Simulation summary

Si2Sb2Te (P2/c); r2SCAN+rVV10; ρ 4.89 g cm⁻³; decomposition energy (negative if stable) 79 meV/atom; cohesive energy E$_{c}$ 3.51 eV atom⁻¹; Fermi-level density of states 0.09 per eV per atom
MgCoNi (Imma); r2SCAN; largest atomic magnetic moment 1.86 μB; magnetisation μ$_{0M}$ 0.61 T; magnitude of the spin polarization at the Fermi level 39 %; lowest energy among non-FM spin configurations, referenced to FM 25 meV per magnetic atom
lanthanum orthovanadate (I4$_{1}$/a); r2SCAN; theoretical direct band gap 3.60 eV
Nb$_{6}$Mn$_{6}$ZnGaSi$_{4}$ (C2/m); r2SCAN; ΔH$_{f}$ -0.41 eV atom⁻¹
Ni3MoO6 (R3); r2SCAN; ρ 6.08 g cm⁻³; decomposition energy (negative if stable) 52 meV/atom; cohesive energy E$_{c}$ 5.18 eV atom⁻¹
Sm2MoO6 (C2/c); r2SCANh (remark: 4f levels left out); theoretical direct band gap 3.32 eV; theoretical electronic band gap E$_{g}$ with SOC included 3.29 eV
NiAl$_{3}$O$_{6}$ (P1); r2SCAN (remark: the magnetic order is undecided); largest atomic magnetic moment 0.86 μB; magnetisation μ$_{0M}$ 0.13 T; lowest energy among non-FM spin configurations, referenced to FM 1 meV per magnetic atom
MnZn$_{3}$ (P6$_{3}$/mmc); r2SCAN; volume 14.0 Å³/atom [observed: MnZn3 (Pm-3m): volume 14.38 Å³/atom (diffraction)]
TaSiO4 (P3); PET-MAD, harmonic, on a structure that the potential relaxed and DFT didn't; lowest Γ-point optical phonon frequency from a machine-learned potential (negative if imaginary) -30 cm-1; ω$_{max}$(Γ) (MLIP, no LO-TO splitting) 1241 cm-1; phonon ω$_{min}$ over cell-doubling q (ML potential, < 0 if imaginary) -30 cm-1; largest imaginary phonon frequency from a machine-learning potential (given as negative, 0 if none) -30 cm-1; phonon ω$_{max}$ (MLIP) 1241 cm-1
diindium monoxide (Imma); r2SCAN; volume 22.4 Å³/atom
Ag$_{2}$Zn$_{2}$O$_{5}$ (P1); r2SCAN; volume 13.5 Å³/atom
CuInZrTe$_{4}$ (P4/nmm); r2SCAN+rVV10; volume 25.5 Å³/atom